Computed values

1. KRh2HgPb5 intermetallic (I4/mcm, No. 140): r2SCAN meta-GGA mean atomic volume 28.3 Å³ per atom
2. K2NaCuGeSi3 (Pmn21): r2SCAN meta-GGA mean atomic volume 26.8 Å³ per atom
3. Bi2ZnSnO8 (C2/c): r2SCAN meta-GGA mean atomic volume 12.4 Å³ per atom
4. As5 Sc6 Se1 (R3m, No. 160): r2SCAN meta-GGA mean atomic volume 20.7 Å³ per atom
5. Heusler Fe2TiSn (Fm-3m, No. 225): r2SCAN+rVV10 mean atomic volume 14.2 Å³ per atom [experimental value: volume 13.96 Å³/atom (diffraction)]
6. Al1 K1 Na1 Ni2 Rh2 Si3 (P4/nmm, No. 129): r2SCAN+rVV10 mean atomic volume 18.2 Å³ per atom
7. lithium magnesium hafnium oxide (Li2MgHfO4) (P-4m2, No. 115): r2SCAN meta-GGA mean atomic volume 9.9 Å³ per atom
8. Ba3 Ca2 N6 Si2 (C2/c, No. 15): r2SCAN meta-GGA mean atomic volume 17.2 Å³ per atom
9. VW6MnZn8Al16 (Pm): r2SCAN+rVV10 mean atomic volume 14.4 Å³ per atom
10. hafnium aluminum carbide (HfAl4C4) (P-6m2, No. 187): r2SCAN meta-GGA mean atomic volume 11.7 Å³ per atom
11. Hf7 O32 Sr16 Te1 (P1, No. 1): PBE0 mean atomic volume 15.4 Å³ per atom
12. K2SrCu2Ge2Se6 (C2): r2SCAN meta-GGA mean atomic volume 28.4 Å³ per atom
13. Ta3GaGe4As (C2): r2SCAN meta-GGA mean atomic volume 16.1 Å³ per atom
14. lanthanum iridium indium nitride (LaIr2InN) (Cmcm, No. 63): r2SCAN meta-GGA mean atomic volume 18.6 Å³ per atom
15. Mg5Sn2Se3I8 (P-3m1): r2SCAN+rVV10 mean atomic volume 31.1 Å³ per atom
16. Cu2Zn3SiS6 (C2): HSE06 hybrid DFT mean atomic volume 18.9 Å³ per atom
17. HfZnGaAl (Pmmm): r2SCAN meta-GGA mean atomic volume 16.2 Å³ per atom
18. NaGaH3 (P21/c): r2SCAN meta-GGA mean atomic volume 13.3 Å³ per atom
19. manganese aluminum rhenium oxide (MnAlReO7) (P-3, No. 147): r2SCAN+U+rVV10 mean atomic volume 11.3 Å³ per atom
20. Ba8Sr7Hg(O2)16 (P1): r2SCAN meta-GGA mean atomic volume 15.8 Å³ per atom
21. Sr4O3F2 (R-3m): r2SCAN meta-GGA mean atomic volume 16.9 Å³ per atom
22. gallium orthotantalate (GaTaO4) (I4_1md, No. 109): r2SCANh mean atomic volume 10.8 Å³ per atom
23. Ni2Pt intermetallic (P2_1/m, No. 11): r2SCAN meta-GGA mean atomic volume 12.5 Å³ per atom
24. magnesium cadmium zinc selenide (MgCdZn3Se5) (R3m, No. 160): r2SCAN+rVV10 mean atomic volume 24.3 Å³ per atom
25. titanium tin fluoride (TiSnF8) (Cmmm, No. 65): r2SCAN+rVV10 mean atomic volume 12.2 Å³ per atom
26. As1 In1 Se2 Zn2 (Imm2, No. 44): r2SCAN+rVV10 mean atomic volume 24.4 Å³ per atom
27. Cl1 O8 P1 Si2 Y4 (P2_1/m, No. 11): r2SCAN meta-GGA mean atomic volume 14.0 Å³ per atom
28. Nd2CoO4 (I4/mmm): HSE06 hybrid DFT mean atomic volume 13.8 Å³ per atom
29. Ag16 At1 In16 P1 S15 Se15 (P1, No. 1): HSEsol mean atomic volume 25.7 Å³ per atom
30. Lu2O2(CO3) (C2/c): r2SCAN meta-GGA mean atomic volume 11.5 Å³ per atom
31. thallium rhenium technetium oxide (Tl2ReTc3O16) (P-1, No. 2): r2SCAN+rVV10 mean atomic volume 16.2 Å³ per atom
32. titanium tin tungsten oxide (TiSnWO7) (P2_1/c, No. 14): r2SCAN+rVV10 mean atomic volume 11.5 Å³ per atom